DFT results

ScHf2N3 [P-3m1] | DFT-r2SCAN | volume: 11.5 Å³ per atom
CdSe [Pa3̄] | DFT-HSE06 | volume: 26.4 Å³ per atom [experimental value: CdSe (P63mc): volume 28.05 Å³/atom (diffraction)]